Compound; Space group; Case; Functional; Remark; Result; experimental value
orthorhombic ordered Sn0.5Ge0.5O2; Pmn2_1; neutral vacancy on the oxygen sublattice (next to 3 Sn), cell size N_atoms = 24; HSE06; -; "calculated maximum bandgap in the neighbourhood of the Fermi energy 1.456 eV; calculated energy separation between the highest filled and lowest empty states 1.456 eV"; -
Be2ZnCdO4; Pm; neutral O vacancy (site 4 of 4), 32-atom cell; PBEsol; -; "calculated maximum bandgap in the neighbourhood of the Fermi energy 1.291 eV; calculated energy separation between the highest filled and lowest empty states 1.291 eV"; -
monoclinic GeSi2N4; Pm; germanium-site boron (site 1 of 2), 1/4 substitution; LDA; -; "calculated maximum bandgap in the neighbourhood of the Fermi energy 3.700 eV; calculated energy separation between the highest filled and lowest empty states 0.000 eV"; -
monoclinic Zn2GeSiN4; Pc; zinc-site aluminum (site 2 of 2), x_Al = 12.5%; PBEsol; -; "calculated maximum bandgap in the neighbourhood of the Fermi energy 2.588 eV; calculated energy separation between the highest filled and lowest empty states 0.000 eV"; -
rhombohedral ordered Ga0.5Al1.5O3; R3; gallium-site mercury, 1/4 substitution; PBE; -; "calculated maximum bandgap in the neighbourhood of the Fermi energy 3.195 eV; calculated energy separation between the highest filled and lowest empty states 0.000 eV"; Ga0.5Al1.5O3 (alloy, R-3c): band gap = 7.88 eV (film, XPS energy-loss onset)
monoclinic MgCdZnO3; Cm; -; HSE06; -; "calculated maximum bandgap in the neighbourhood of the Fermi energy 2.404 eV; calculated energy separation between the highest filled and lowest empty states 2.404 eV"; -
MgZnSiGeO6; R3; -; LDA; -; "calculated maximum bandgap in the neighbourhood of the Fermi energy 3.334 eV; calculated energy separation between the highest filled and lowest empty states 3.334 eV"; -
trigonal GaAl2N3; P3m1; -; TPSS; -; "calculated maximum bandgap in the neighbourhood of the Fermi energy 2.802 eV; calculated energy separation between the highest filled and lowest empty states 2.802 eV"; GaAl2N3 (alloy, P63mc): band gap = 4.87 eV (film, optical transmittance and reflectance)
Pt2TlS3; P-3m1; Cd substituting for Tl, 1 in 6; HSE06; -; "calculated maximum bandgap in the neighbourhood of the Fermi energy 0.587 eV; calculated energy separation between the highest filled and lowest empty states 0.395 eV; M_tot per cell 1 μB; maximum atom-resolved spin moment 0.159 μB"; -
BAs; -; arsenic-site germanium in a sheet, 1/16 substitution; HSE06; doubtful: the run may have ended in a false, metastable or unconverged electronic or spin state; "calculated maximum bandgap in the neighbourhood of the Fermi energy 0.518 eV; calculated energy separation between the highest filled and lowest empty states 0.000 eV; M_tot per cell 1 μB; maximum atom-resolved spin moment 0.212 μB"; -
orthorhombic BaSi6N8; Imm2; nitrogen-site sulfur (site 3 of 3), 1/16 substitution; PBE+D3; -; "calculated maximum bandgap in the neighbourhood of the Fermi energy 2.889 eV; calculated energy separation between the highest filled and lowest empty states 0.000 eV"; -
SnSSe; P3m1; N substituting for S (site 1 of 2), 1 in 8; HSE06; doubtful; calculated maximum bandgap in the neighbourhood of the Fermi energy 0.666 eV; SnSSe (alloy, P-3m1): band gap = 1.59 eV (nanostructure, diffuse reflectance)